DFT results

Task: estimate the PBE result for monoclinic MoVTi₂Se₈ [#10].
Answer: net magnetic moment 0.08 μB per atom

Task: estimate the r2SCAN+SOC result for SiWO5 [I4mm].
Answer: theoretical band gap 1.86 eV

Task: estimate the PET-OMat-S (machine-learned potential) result for Ta2Nb3C5 [P-6m2].
Answer: lowest optical phonon at the zone centre (negative if imaginary) 49.98 cm⁻¹

Q: What does MACE-MPA-0 (machine-learned potential) give for cubic TlCl (thallium(I) chloride) [#225]?
A: The volume is 35.0 Å³ per atom.
In experiments on TlCl (Pm-3m), the volume is 29.68 Å³/atom (diffraction).

Q: What does PBE give for tetragonal Ba₂PbSnO₆ [#123] ((001) biaxial strain, ε = +1.5%)?
A: The lattice constant a is 4.338 Å, the lattice constant c is 8.498 Å, the density is 7.233 g/cm³, the mean distance to the nearest neighbour is 2.299 Å, the shortest distance from Sn to its first shell of neighbours is 2.046 Å and the longest distance from Sn to its first shell of neighbours is 2.169 Å.

Q: What does r2SCAN+D3(BJ)-ATM give for orthorhombic ordered Na₀.₅Li₀.₅GaSe₂ [#20] (+0.5% strain applied along the [010] axis)?
A: The mean electron effective mass is 0.29 electron masses.

Q: What does r2SCAN give for Fe2SnBi3O8 [Ama2]?
A: The largest spin moment on one atom is 4.010 μB.

Task: estimate the AM05 result for L12 Pd3Fe [Pm-3m].
Answer: theoretical band gap 0.00 eV
In the lab, it shows a band gap of 0 eV (a metal, no gap).

Q: What does PBEsol give for rhombohedral ordered AlP₀.₅As₀.₅ [#160] ((112̄0) plane strained biaxially by -3.6%, remaining dimensions unchanged)?
A: The energy relative to the unstrained cell is 36.10 meV/atom and the mean in-plane stress, positive in tension is -7.857 GPa.

Q: What does mBJ give for orthorhombic LuNbO₄ (lutetium niobate) [#65] (pressurized to 1.5 GPa)?
A: The theoretical smallest direct gap is 3.333 eV.

Q: What does PBE0@PBE give for monoclinic WSTe [#6] ((001) plane strained biaxially by +2%, remaining dimensions unchanged)?
A: The theoretical band gap is 1.32 eV.

Task: estimate the LDA result for SrCaAsI [Pmm2].
Answer: mean electron effective mass 0.25 electron masses